DFT results

Calculations on ordered Bi₂Te₁.₅Se₁.₅ (Cm, No. 8) with r2SCAN+rVV10 yield a mean Bader basin volume (Bi) of 25.6 Å³, a mean Bader basin volume (Te) of 40.7 Å³ and a mean Bader basin volume (Se) of 32.1 Å³.

Calculations on AgH2F3 (C2/c) with r2SCAN shifted to the HSE06 gap yield a refractive index at 589 nm (nearly perpendicular to the ab plane) of 1.52, a refractive index at 589 nm (at 3° from a) of 1.55 and a refractive index at 589 nm (along b) of 1.55.

Calculations on ScSn₂ (Cmcm, No. 63) with DFT (r2SCAN) yield a nearest neighbours (Sn–Sn) of 2.94 Å and a nearest neighbours (Sc–Sn) of 3.04 Å.

With DFT (r2SCAN), we obtain for ScZr₂InB (P4/mmm, No. 123) a formation energy of -0.52 eV per atom.

Measurements on BaZrO3 (Pm-3m) find a shear modulus of 103 GPa, a Young's modulus of 243 GPa and a Poisson's ratio of 0.237 (polycrystal, 96% dense, 298 K). Measurements on BaZrO3 (cubic perovskite, Pm-3m) find a density of 6.24 g/cm³. Calculations on BaZrO3 (R-3c) with DFT (r2SCAN) yield a shear modulus of 94.2 GPa, a Young's modulus of 235 GPa, a Poisson ratio of 0.25, a density of 6.18 g/cm³, a hydrostatic bulk modulus of 155 GPa and a universal anisotropy index of 0.02.

With DFT (r2SCAN), we obtain for Sr2Pt3Al5 (Cmc21) a states at the Fermi level per eV per atom of its element (Sr 4d) of 0.49, a states at the Fermi level per eV per atom of its element (Pt 5d) of 0.21 and a states at the Fermi level per eV per atom of its element (Al 3p) of 0.47.

Calculations on Ni3Pt (P63/mmc) with DFT (r2SCAN) yield an interband ε2 (3 eV) of 12 and an interband ε2 (5 eV) of 5.8.

With DFT (r2SCAN), we obtain for TiNiAl (P6̄2m, No. 189) an electrons per atom (filled shells, Ti 3d) of 2.9, a band centre from the Fermi level (filled shells, Ti 3d) of -2.11 eV, an electrons per atom (filled shells, Ni 3d) of 8.8, a band centre from the Fermi level (filled shells, Ni 3d) of -2.61 eV, an electrons per atom (filled shells, Al 3p) of 2.6 and a band centre from the Fermi level (filled shells, Al 3p) of -3.33 eV.

Calculations on FeTiO₃ (Cmcm, No. 63) with r2SCAN+U shifted to the HSE06 gap yield a calculated onset above band gap of 0.53 eV, an onset of direct absorption at 10 per μm of 3.03 eV, a direct absorption at 589 nm of 0.00 per μm and an efficiency of an ideal solar cell 0.5 μm thick by direct absorption of 3.1 %.

With DFT (r2SCAN), we obtain for Mg₂Ag₄Ga₅ (Immm, No. 71) an absorption of a small sphere in water (400 to 700 nm) of 9.2 μm²/μm³ and an absorption of a small sphere in water (700 to 1350 nm) of 2.9 μm²/μm³.

With r2SCAN+rVV10, we obtain for C₁₅H₂₃NO (C2, No. 5) an energy above hull of 131 meV/atom, a cohesive energy of 4.56 eV/atom and a density of 1.16 g/cm³.

Calculations on Zr₃CuGa₃ (C2/m, No. 12) with DFT (r2SCAN) yield a field gradient Vzz (Cu) of 2.43 ×10²¹ V/m², a field gradient's asymmetry (Cu) of 0.05, a quadrupole coupling size (Cu) of 12.9 MHz and a highest NQR line (Cu) of 6.48 MHz.